lanthanum orthoniobate (LaNbO₄) (space group I4₁/a, #88), (001) surface, slab thickness = 11.5 Å
functional: PBEsol
ionization potential: 6.90 eV

ordered Hf₀.₂₅Ti₀.₇₅N (space group R3̄m, #166), point defect V_Ti (q = 0) (site 2 of 2), 32-atom cell, chemical potentials of the pure elements
functional: r2SCAN
formation energy: 3.42 eV

rock-salt lanthanum monoarsenide (space group Fm3̄m, #225), (001) surface, slab thickness = 6.1 Å
functional: revPBE
remark: doubtful
density of states within about 0.2 eV of the Fermi level: 0.051 states/eV per atom

tantalum(III) nitride (TaN) (space group P3̄m1, #164), point defect V_Ta (q = 0), 36-atom host supercell
functional: r2SCAN
density of states within about 0.4 eV of the Fermi level: 0.300 states/eV per atom

CsKClI (space group P4/mmm)
functional: r2SCAN
energy of mixing from K2ClI and Cs2ClI in the P4/mmm structure: 49.58 meV/atom

Ti₂CN (space group P4/mmm, #123), (110) surface, slab thickness = 4.2 Å
functional: r2SCAN
work function: 3.17 eV

RhNiAs (space group P4/nmm, #129), (100) surface, slab thickness = 5.3 Å
functional: PBEsol
mean distance to the nearest neighbour: 2.353 Å
distance between the film's outermost nuclei: 3.667 Å
shortest distance between two atoms: 2.313 Å

Hf₃S₄Se₂, ultrathin sheet
functional: r2SCAN
electron affinity: 4.99 eV

InAl2NP2 (space group P3m1), (11-20) surface, 5.6 Å film
functional: PBEsol+D3(BJ)
ionization potential: 5.15 eV

Be₈Cu₂MgCd (space group P4̄m2, #115), point defect Pd_Cu, sublattice concentration 1/8
functional: PBE
remark: doubtful
density of states within about 0.4 eV of the Fermi level: 0.152 states/eV per atom

hcp elemental lithium (space group P6₃/mmc, #194), (0001) surface, slab thickness = 7.6 Å
functional: rSCAN
work function: 3.45 eV
measured: Li (Im-3m): work function 2.93 eV

boron monoarsenide (BAs) (space group P6₃/mmc, #194), ultrathin sheet, thickness 1 layer
functional: rev-vdW-DF2
electron affinity: 4.28 eV

Ge₂P₂Te (space group P3̄m1, #164), ultrathin sheet, number of layers: 3
functional: PBEsol
density of states within about 0.2 eV of the Fermi level: 0.395 states/eV per atom

CaGaGe (space group P6₃/mmc, #194), point defect V_Ge (q = 0), 36-atom cell, chemical potentials of the pure elements
functional: PBE
remark: doubtful: it includes the strain energy of another functional's geometry
formation energy: 1.27 eV

BaSnGe₂ (space group Cmcm, #63)
functional: PET-OMAD-S (machine-learned potential)
volume: 26.7 Å³ per atom

β-cobalt metal, (111) surface, slab thickness = 6.0 Å
functional: WC
remark: doubtful: it includes the strain energy of another functional's geometry
surface energy: 3.20 J/m²
measured: Co (Fm-3m): mean surface energy 1.95 J/m² (solid-vapour, near melting point)

LaAgO₂ (space group R3̄m, #166), (112̄0) surface, slab thickness = 5.7 Å
functional: PBEsol
theoretical smallest direct gap: 2.274 eV

Hf5GeN8 (space group R-3m)
functional: PBE0@PBE
theoretical band gap: 2.37 eV

ZnO (space group F-43m), neutral Zn vacancy, 32-atom cell
functional: PBE
remark: doubtful: the moment doesn't fit the electron count, so bands are partly filled on this k-mesh
net spin moment of the cell: 1.535 μB
largest spin moment on one atom: 0.177 μB

In₆Ga₂Se₆TeS, ultrathin sheet
functional: MACE-MPA-0 (machine-learned potential)
energy of mixing from In3GaSe3S and In3GaSe3Te as such sheets: -0.719 meV/atom

MnP-type palladium monogermanide (space group Pnma, #62)
functional: SevenNet-0 (machine-learned potential)
formation energy: -0.46 eV per atom

Zr₂N₂ClBr, ultrathin sheet
functional: r2SCAN
remark: doubtful
ionization potential: 6.94 eV

ordered ZrS₁.₅Se₀.₅ (space group P3m1, #156), point defect Se_S (q = 0) (site 3 of 3), 24-atom host supercell
functional: LDA
density of states within about 0.4 eV of the Fermi level: 0.271 states/eV per atom

diantimony trisulfide (Sb₂S₃), point defect I_S (6-fold site) in a sheet, 16.7% I-doped, at an in-plane biaxial strain of -0.5%
functional: PBEsol
height between the outermost atoms: 8.809 Å
mean distance from the doped site to its 6 nearest neighbours: 3.353 Å
change in area per atom: 0.000 %